First-principles data

We ran HSE06 on A15 Mo3Al [No. 223] and found that its electronic density of states near the Fermi level (within about 0.4 eV) is 0.355 states/eV per atom. We ran PBEsol on a neutral Nb vacancy in TaNb3C4 [Pm-3m] (32-atom cell) and found that its electronic density of states near the Fermi level (within about 0.4 eV) is 0.339 states/eV per atom. When La substituting for Ba in Ba2SrGa [No. 123] (substitution level 1/16) is calculated with BEEF-vdW, the electronic density of states near the Fermi level (within about 0.4 eV) is 1.097 states/eV per atom. When ScAgGa [No. 157] is calculated with HSE12s, the electronic density of states near the Fermi level (within about 0.4 eV) is 0.344 states/eV per atom. When Fe2AlB2 MAB phase is calculated with optB88-vdW, the electronic density of states near the Fermi level (within about 0.4 eV) is 0.499 states/eV per atom, the degree of spin polarisation around E_F is -2.27 % and the maximum atom-resolved spin moment is 1.172 Bohr magnetons. Measurements on Fe2AlB2 (Cmmm) find an ordered moment of 1 μB (orthorhombic AlFe2B2 type, powder, for Fe, magnetometry). We ran optB86b-vdW on Cu substituting for Fe in full-Heusler Co2FeAl (25% Cu-doped) and found that its electronic density of states near the Fermi level (within about 0.4 eV) is 0.630 states/eV per atom, its degree of spin polarisation around E_F is -19.50 %, its total magnetic moment per cell is 14.39 Bohr magnetons and its maximum atom-resolved spin moment is 2.634 Bohr magnetons. We ran r²SCAN on Sr2InAg4Ga3 [No. 115] and found that its electronic density of states near the Fermi level (within about 0.4 eV) is 0.480 states/eV per atom. We ran HISS on Sb substituting for Ge in BaNiGe [No. 62] (substitution level 1/8) and found that its electronic density of states near the Fermi level (within about 0.4 eV) is 0.329 states/eV per atom. When Ca2LaYGa4Si3Ge [Cm] is calculated with HSE06, the electronic density of states near the Fermi level (within about 0.4 eV) is 0.300 states/eV per atom and the E_mix (ref. Ca2LaYGa4Si4 and Ca2LaYGa4Ge4, both C2/m) is 2.446 meV per atom. When ZrWTi3C5 [No. 160] is calculated with r²SCAN+SOC, the electronic density of states near the Fermi level (within about 0.4 eV) is 0.245 states/eV per atom. When ScGeSb [No. 129] is calculated with SCAN (remark: doubtful), the electronic density of states near the Fermi level (within about 0.4 eV) is 0.628 states/eV per atom. When Zr6ZnN [No. 2] is calculated with optB88-vdW, the electronic density of states near the Fermi level (within about 0.4 eV) is 0.865 states/eV per atom.